## tetragonal BaHfFe2Si2 in P4mm, #99, V_Fe^×, 24-atom supercell, elemental reference states
MACE-MPA-0 (machine-learned potential) results
formation energy: 1.23 eV

## trigonal NiCuAl in P3m1, #156, Al_Cu^×, 27-atom host supercell
DFT-PBE results
mean outward shift of the defect site's first shell of neighbours: 0.019 Å
largest shift of a host atom: 0.057 Å

## tetragonal K2MgH2F2 (0 0 1) surface in I4/mmm, #139, 6.6 Å thick film
DFT-PBEsol results
ionization energy: 4.19 eV

## monoclinic As2Se3 in P21/c, #14
PBE+D3(BJ) results
mean spacing of the layers: 4.852 Å

## Li2NbBiO6 in R-3, (11-20) surface, 10.4 Å film
DFT-PBEsol results
mean distance to the nearest neighbour: 1.945 Å
distance between the film's outermost nuclei: 9.714 Å
shortest distance between two atoms: 1.767 Å

## LiBiI4 in Imma, (110) surface, 6.3 Å film
hybrid DFT (HSE06) results
remark: doubtful: differences from other cells or methods may come from unequal k-meshes, smearings or other settings
computed band gap: 3.03 eV

## FeNiSi4 in R-3m, Cr substituting for Fe, 1 in 4
DFT (LDA) results
density of states within about 0.4 eV of the Fermi level: 0.412 states/eV per atom

## tetragonal ordered Ge0.5Si0.5O2 in P-421m, #113, V_Si^×, 24-atom supercell, elemental reference states
DFT (LDA) results
remark: doubtful: it includes the strain energy of another functional's geometry
formation energy: 15.02 eV

## monoclinic Ge2Si5 in Cm, #8, V_Si^× (site 6 of 10), 42-atom host supercell
DFT-PBEsol results
mean outward shift of the defect site's first shell of neighbours: -0.427 Å
largest shift of a host atom: 0.681 Å

## tetragonal CuZnAl4 (1 0 0) surface in I422, #97, 12.4 Å thick film
DFT-PBE results
surface energy: 0.99 J/m²

## tetragonal CaPd2P2 in I4/mmm, #139, V_Ca^×, 25-atom supercell, elemental reference states
DFT (r2SCAN) results
formation energy: 3.40 eV

## trigonal Al2NP in P3m1, #156, O_N, substituted fraction x = 1/9
PBE+D3 results
remark: doubtful
net spin moment of the cell: 0.000 μB
largest spin moment on one atom: 0.000 μB

## rock-salt LaSb in Fm-3m, neutral Sb vacancy, 32-atom cell
DFT (r2SCAN) results
density of states within about 0.4 eV of the Fermi level: 0.293 states/eV per atom

## Hf3Zr2N5 in R-3m, neutral N vacancy (next to 6 Hf), 30-atom cell
DFT-PBE results
mean outward shift of the defect site's first shell of neighbours: 0.044 Å
largest shift of a host atom: 0.057 Å

## 3R-AgGaO2 (11-20) surface, 4.5 Å thick film
DFT (LDA) results
computed smallest direct gap: 0.838 eV
lab value: bulk AgGaO2 (Pna21): band gap = 2.19 eV (powder)

## trigonal ordered CdS0.5Se0.5 (11-20) surface in P3m1, #156, 4.2 Å thick film
PET-MAD-S 1.6 (machine-learned potential) results
surface energy: 0.32 J/m²

## PdSeS in Pca21, neutral O interstitial, 24-atom cell, from the pure elements
DFT-PBE results
remark: doubtful: it includes the strain energy of another functional's geometry
formation energy: 0.36 eV

## monoclinic ordered Si2.5Ge0.5C2 in Cm, #8, V_Si^× (site 4 of 5), 30-atom supercell, elemental reference states
DFT-PBEsol results
formation energy: 4.51 eV

## AlAs
DFT (LDA) results
longitudinal speed of sound in a polycrystal: 5.862 km/s
transverse speed of sound in a polycrystal: 3.311 km/s
elastic Debye temperature: 387.6 K
lab value: longitudinal speed of sound = 5.7 km/s (approximate, derived from GaAs/AlAs superlattice line frequencies with elastic model, along growth axis, Raman folded acoustic phonons), Debye temperature = 417 K (cubic, 300 K)

## wurtzite ZnSe (11-20) surface in P63mc, #186, 7.9 Å thick film
DFT-PBE results
remark: doubtful: it includes the strain energy of another functional's geometry
surface energy: 0.26 J/m²
lab value: ZnSe (F-43m): surface energy = 0.6 J/m² ((110) face, fracture energy, fracture experiments)

## monoclinic PdTiMoS6 in Cm, #8, 2D sheet, number of layers: 3
PBE+D3(BJ) results
cleavage energy: 0.62 J/m²

## monoclinic Mg17Tl6Al6 in C2, #5, V_Tl^× (next to 1 Al, 9 Mg and 2 Tl), 29-atom supercell, elemental reference states
vdW-DF results
remark: doubtful: it includes the strain energy of another functional's geometry
formation energy: -1.08 eV

## rhombohedral ordered Ga0.5Al1.5O3 (11-20) surface in R-3, #148, 4.9 Å thick film
hybrid DFT (HSE06) results
computed band gap: 5.15 eV
lab value: Ga0.5Al1.5O3 (alloy, R-3c): band gap = 7.88 eV (film, XPS energy-loss onset)

## cubic YPdGe in F-43m, #216
DFT-PBE results
computed band gap: 0.00 eV

## orthorhombic LiZrNbCu in Pmm2, #25
DFT-PBE results
lattice constant a: 2.731 Å
lattice constant b: 4.323 Å
lattice constant c: 11.26 Å
density: 6.363 g/cm³
mean distance to the nearest neighbour: 2.639 Å
shortest distance between two atoms: 2.542 Å

## InGaNAs in R3m
RPBE results
remark: doubtful
density of states within about 0.4 eV of the Fermi level: 0.084 states/eV per atom

## monoclinic Sc2In2AlN5 in C2/m, #12, Al_In^×, 30-atom supercell, elemental reference states
PET-OMat-S (machine-learned potential) results
formation energy: -2.57 eV

## Zn2GaAl3O8 in Cm, neutral Zn vacancy (site 2 of 2), 28-atom cell
vdW-DF2 results
net spin moment of the cell: 2 μB
largest spin moment on one atom: 0.497 μB

## monoclinic BaTiO3 in Pm, #6, V_Ti^×, 30-atom supercell, elemental reference states
MACE-MPA-0 (machine-learned potential) results
formation energy: 13.50 eV

## cubic YHg (1 1 0) surface in Pm-3m, #221, 13.0 Å thick film
DFT-PBEsol results
work function: 3.65 eV

## cubic BN (1 1 0) surface in F-43m, #216, 7.7 Å thick film
DFT-PBEsol results
surface energy: 3.16 J/m²

## rhombohedral AlInO3 in R3c, #161, V_Al^×, 40-atom supercell, elemental reference states
DFT (LDA) results
formation energy: 13.12 eV